DFT results

According to PBE+D3, PbCd<sub>4</sub>S<sub>4</sub>Se (I-4m2) ((100) plane strained biaxially by -1.5%) has a theoretical minimum direct band gap of 1.135 eV.

According to HSE06@PBE, Ge<sub>5</sub>SiN<sub>8</sub> (I-4) has a theoretical minimum direct band gap of 3.793 eV.

According to DFT-r2SCAN, trigonal Te (P3<sub>1</sub>21) has a theoretical minimum direct band gap of 0.521 eV. Experimentally, it has a band gap of 0.33 eV.

At the DFT-PBEsol level, HfTiO4 (C2/m) (-3% uniaxial strain along [010]) shows a theoretical minimum direct band gap of 3.188 eV.

At the HSE06@PBE level, SnGeSTe (R3m) shows a theoretical minimum direct band gap of 0.180 eV.

According to DFT-r2SCAN, HfWO<sub>5</sub> (Pm) (uniaxial ε_[001] = +2.4%, ε<sub>⊥</sub> = 0) has a theoretical minimum direct band gap of 1.407 eV.

At the HSE06@PBE level, 4H-SiC (P63mc) (+0.5% uniaxial strain along [0001]) shows a theoretical minimum direct band gap of 4.390 eV. Experimentally, unstrained SiC (3C, F-43m) has a smallest direct gap of 5.8 eV (X5v-X1c critical point transition, assigned with band calculation, reflectivity).

At the DFT (LDA) level, a freestanding sheet of MgP<sub>2</sub>SnS<sub>6</sub> shows a theoretical minimum direct band gap of 2.299 eV.

According to PBE0@PBE, RbLuAsI (R3m) (at 1 GPa) has a theoretical minimum direct band gap of 3.444 eV.

According to DFT (LDA), hexagonal Li<sub>3</sub>Sb has a theoretical minimum direct band gap of 1.977 eV. When Li3Sb (Fm-3m) is measured, the smallest direct gap is 3.1 eV (film, optical).

According to HSE06@PBE, PbCdSe<sub>2</sub> (R3m) (at 4 GPa) has a theoretical minimum direct band gap of 2.070 eV.

At the PBEsol0 level, orthorhombic LiGeH3O3 (Pna2_1) shows a theoretical minimum direct band gap of 6.195 eV.

At the LDA (VWN) level, GeBi<sub>3</sub>SbTe<sub>7</sub> (P3m1) shows a theoretical minimum direct band gap of 0.281 eV.

At the GLLB-SC level, Cu3VO4 (I-42m) (at 4 GPa) shows a theoretical minimum direct band gap of 1.707 eV. In the lab, Cu3VO4 (I-42m) shows an optical gap of 1.17 eV (roughly, at an unstated temperature, by diffuse reflectance, on a powder).

According to r²SCAN+D3(BJ), Mg<sub>3</sub>H<sub>4</sub>O<sub>5</sub> (P-3m1) (+2% strain applied along the [1-100] axis) has a theoretical minimum direct band gap of 4.789 eV.

At the HSE06+D3(BJ)-ATM level, In<sub>2</sub>Al<sub>5</sub>AsSb<sub>4</sub>P<sub>2</sub> (Cm) (+1% strain applied along the [100] axis) shows a theoretical minimum direct band gap of 1.264 eV.

At the PBE0 level, Ca<sub>3</sub>Ti<sub>2</sub>SnO<sub>9</sub> (Pm) (in the Pb<sub>3</sub>Ti<sub>2</sub>SnO<sub>9</sub> lattice) shows a theoretical minimum direct band gap of 5.358 eV.

At the DFT-HSE06 level, LuScSi<sub>2</sub>O<sub>7</sub> (C2) shows a theoretical minimum direct band gap of 6.720 eV.

At the DFT-PBEsol level, NaBiTe<sub>2</sub> (Fdd2) shows a theoretical minimum direct band gap of 0.646 eV.

According to GW (G₀W₀@PBE), PbSi<sub>3</sub>C<sub>4</sub> (P3m1) has a theoretical minimum direct band gap of 2.044 eV.

According to r²SCANh, LaBiIn<sub>2</sub>O<sub>6</sub> (R32) has a theoretical minimum direct band gap of 3.036 eV.

At the HSE06@PBE level, LiICl<sub>2</sub> (R-3m) (at 4.5 GPa) shows a theoretical minimum direct band gap of 2.772 eV.

At the HSE06@PBE level, MgSeO<sub>4</sub> (Cmcm) (+3% (001) biaxial strain, out-of-plane dimension fixed) shows a theoretical minimum direct band gap of 4.818 eV.

According to DFT-r2SCAN, Cu2GaAlO4 (P-3m1) has a theoretical minimum direct band gap of 2.531 eV.

At the HSE06@PBE level, GeSi<sub>3</sub> (R3m) shows a theoretical minimum direct band gap of 1.778 eV.

According to GW (G₀W₀@PBEsol), w-BN (P6<sub>3</sub>mc) ((0001) plane strained biaxially by -1.5%) has a theoretical minimum direct band gap of 10.25 eV. When BN (hexagonal (layered), P63/mmc) is measured, the smallest direct gap is 6.42 eV (film, 300 K, photocurrent excitation spectroscopy).

According to PBE0, Hg<sub>4</sub>STe<sub>3</sub> (Pmm2) has a theoretical minimum direct band gap of 0.663 eV.

According to HSE03, ScInO3 (P63/mmc) has a theoretical minimum direct band gap of 3.691 eV.

According to HSE06@PBE, Ge3CO8 (C2) has a theoretical minimum direct band gap of 5.413 eV.

According to GW (G₀W₀@PBE), zinc-blende GaAs (F-43m) (-0.8% biaxial strain in the (001) plane) has a theoretical minimum direct band gap of 0.653 eV. Measurements on unstrained GaAs (cubic, F-43m) find a band gap of 1.4 eV (298 K).

At the DFT-PBE level, a sheet of InSbSTe2 shows a theoretical minimum direct band gap of 0.716 eV.

According to DFT-HSE06, Y<sub>3</sub>Sc<sub>4</sub>InN<sub>8</sub> (Pm) (at 3 GPa) has a theoretical minimum direct band gap of 1.479 eV.